crystal  symmetry  system  theory  remark  result  measured
Ir8Mo  I4/mmm  (100) surface, 12.2 Å slab  r²SCAN  -  electronic density of states near the Fermi level (within about 0.2 eV) 0.960 states/eV per atom  -
YVO4  I41/amd  -  HSE  -  calculated widest gap in the density of states around E_F 4.450 eV; calculated occupied-unoccupied gap 4.450 eV  band gap 3.8 eV (zircon, single crystal, optical absorption and reflectance)
MgPSn  R-3m  -  HSE  doubtful: it includes the strain energy of another functional's geometry  heat of formation -0.4 eV per atom  -
K2AlH5  P4/mmm  neutral H vacancy (1-fold site), 32-atom cell  HSE  -  calculated widest gap in the density of states around E_F 2.219 eV; calculated occupied-unoccupied gap 1.046 eV; total spin moment per cell 1 Bohr magnetons; highest spin magnetic moment among all atomic sites 0.035 Bohr magnetons  -
Al2NiO4 spinel  -  As-on-Al substitution, 25% As-doped  r²SCAN  -  a 8.275 Å; average distance from the dopant site to its 6 nearest neighbors 2.120 Å; ΔV/V (per-atom volumes) 7.688 %  -
alpha-O8V2Zn3  -  Cu-on-vanadium substitution, site fraction 1/4  PBEsol+U  -  total spin moment per cell 4 Bohr magnetons; highest spin magnetic moment among all atomic sites 0.880 Bohr magnetons  -
CsFe2P2  I4/mmm  -  PBEsol+SOC  -  calculated band gap 0.0 eV  -
Ti4Fe3Pd  P4/mmm  neutral Ti-on-Fe antisite (site 2 of 3), 32-atom cell  r²SCAN  doubtful: the result may have an error that comes from the set-up or the analysis  mean outward NN displacement Δr around the defect 0.040 Å  -
MgRhZn  I4mm  Sn-on-Zn substitution, site fraction 1/9  SOGGA  -  electronic density of states near the Fermi level (within about 0.4 eV) 0.312 states/eV per atom  -
CoGe  Pnma  -  r²SCAN+rVV10  -  mean atomic volume 13 Å³/atom  -
Cs2HgK2Sb2  R-3m  (11-20) surface, 12.2 Å slab  GGA-PBEsol  -  surface energy 0.2 J m-2  -
Heusler Co2FeSi  -  -  GGA-PBEsol  -  electronic density of states near the Fermi level (within about 0.4 eV) 1.147 states/eV per atom; spin polarization near E_F -69.69 %; highest spin magnetic moment among all atomic sites 2.656 Bohr magnetons; MAE per atom (> 0 for easy axis) 0.000 meV atom⁻¹; magnetocrystalline anisotropy energy per unit volume (positive values favor an easy axis) 0.000 MJ/m³; local orbital moment on the most magnetic species 0.066 Bohr magnetons  ordered moment 2.6 μB (L2_1 full Heusler, for Fe, 300 K, XMCD at L2)
Zr3AlC  Cmcm  Hf substituting for Zr (15-fold site), 1 in 18  BEEF-vdW  -  electronic density of states near the Fermi level (within about 0.4 eV) 0.707 states/eV per atom  -
ordered In0.5Ga0.5N  Pmc21  (010) surface, 11.6 Å slab  r²SCAN  -  ionization potential 4.9 eV  -
FeSb2Zr6  P31m  -  r²SCAN+SOC  -  electronic density of states near the Fermi level (within about 0.4 eV) 0.911 states/eV per atom  -
CaCo2Si2N  I4/mmm  -  GGA-PBEsol  -  mean atomic volume 13 Å³/atom  -